DFT results

Q: What does r2SCAN linear response, Monte Carlo give for L12 Fe<sub>3</sub>Ga (Pm-3m, No. 221) (transition: Curie)?
A: The linear-response Curie temperature T<sub>C</sub> is 1463 K.
In the lab, Fe3Ga (Fm-3m) shows a Curie temperature of 720 K.